At the optB86b-vdW level, Ba3Tb2P4S16 (Pbcn, orthorhombic) shows an atomic volume of 24.6 Å3/atom. When Ba3Tb2P4S16 (Pbcn) is measured, the volume is 24.74 Å³/atom (293 K, diffraction).
At the DFT (PBE) level, inverse spinel NiFe2O4 (Imma, orthorhombic) shows an atomic volume of 10.3 Å3/atom.
According to vdW-DF2, LaOBr (P4/nmm) has an atomic volume of 23.7 Å3/atom. In the lab, it shows a volume of 21.07 Å³/atom (diffraction).
At the PBE+D3 level, monoclinic NiP2 (C2/c) (remark: D3 may have made this false) shows an atomic volume of 14.1 Å3/atom. As measured, it has a volume of 14.59 Å³/atom (diffraction).
At the BLYP level, hexagonal FeGe (P6/mmm, hexagonal) shows an atomic volume of 15.2 Å3/atom. As measured, FeGe (P213) has a volume of 12.89 Å³/atom (diffraction).
At the revPBE level, O'3-NaNiO2 shows an atomic volume of 10.6 Å3/atom. Experiment gives NaNiO2 (C2/m) a volume of 9.98 Å³/atom (diffraction).
At the r2SCAN+rVV10 level, Th3N4 (R-3m, rhombohedral) shows an atomic volume of 16.8 Å3/atom. Experimentally, it has a volume of 16.94 Å³/atom (diffraction).
At the MS2 level, KFeO2 (Pbca, orthorhombic) shows an atomic volume of 15.5 Å3/atom. In the lab, it shows a volume of 15.55 Å³/atom (diffraction).
According to vdW-DF-cx, HfGeO4 (I41/a) has an atomic volume of 10.3 Å3/atom. Measurements on HfGeO4 (I41/a) find a volume of 10.34 Å³/atom (diffraction).
According to rev-vdW-DF2, Cs2Hg6S7 (P42nm, tetragonal) has an atomic volume of 27.8 Å3/atom. Experiment gives it a volume of 27.62 Å³/atom (215 K, diffraction).
According to PBE0, β-AgI (P63mc) has an atomic volume of 36.2 Å3/atom. In experiments on it, the volume is 34.03 Å³/atom (diffraction).
According to optB86b-vdW, A15 Ti3Ir has an atomic volume of 15.4 Å3/atom. In experiments on it, the volume is 15.64 Å³/atom (diffraction).
According to PBE0, pyrite-type SiAs2 (Pa-3, cubic) has an atomic volume of 18.1 Å3/atom. In the lab, it shows a volume of 18.21 Å³/atom (diffraction).
At the DFT (PBEsol) level, defect chalcopyrite ZnIn2Te4 shows an atomic volume of 32.8 Å3/atom.
At the vdW-DF2 level, hcp Tm shows an atomic volume of 31.5 Å3/atom. When Tm (P63/mmc) is measured, the volume is 30.27 Å³/atom (diffraction).
At the r2SCAN+D3 level, Mn3Si (Fm-3m) shows an atomic volume of 11.1 Å3/atom. In the lab, it shows a volume of 11.71 Å³/atom (diffraction).
At the PET-OMATPES (a learned potential that was trained on r2SCAN), at its own relaxed structure and not DFT's level, monoclinic Li2ZrO3 (C2/c, monoclinic) shows an atomic volume of 10.1 Å3/atom.
At the rev-vdW-DF2 level, RuSe2 (Pa-3, cubic) shows an atomic volume of 17.8 Å3/atom. As measured, it has a volume of 17.41 Å³/atom (diffraction).
At the BEEF-vdW level, Eu2ZnGe2OS6 (P-421m, tetragonal) shows an atomic volume of 23.6 Å3/atom.
According to rev-vdW-DF2, LaB6 (Pm-3m, cubic) has an atomic volume of 10.2 Å3/atom. Experimentally, LaB6 (Pm-3m) has a volume of 10.26 Å³/atom (diffraction).
According to r2SCAN-L, orthorhombic SiS2 has an atomic volume of 25.9 Å3/atom. As measured, it has a volume of 24.96 Å³/atom (diffraction).
According to DFT (PBE), AgBiP2S6 (P-1, triclinic) (remark: it relaxed far from the starting structure) has an atomic volume of 24.9 Å3/atom. Experimentally, AgBiP2S6 (P-1) has a volume of 21.67 Å³/atom (293 K, diffraction).
At the HSEsol level, FeB-type YNi shows an atomic volume of 19.3 Å3/atom. Experiment gives it a volume of 20.34 Å³/atom (diffraction).
At the PET-OMat (a learned potential that was trained on PBE), at its own relaxed structure and not DFT's level, OsO2 (P42/mnm) shows an atomic volume of 10.9 Å3/atom. As measured, OsO2 (P42/mnm) has a volume of 10.75 Å³/atom (diffraction).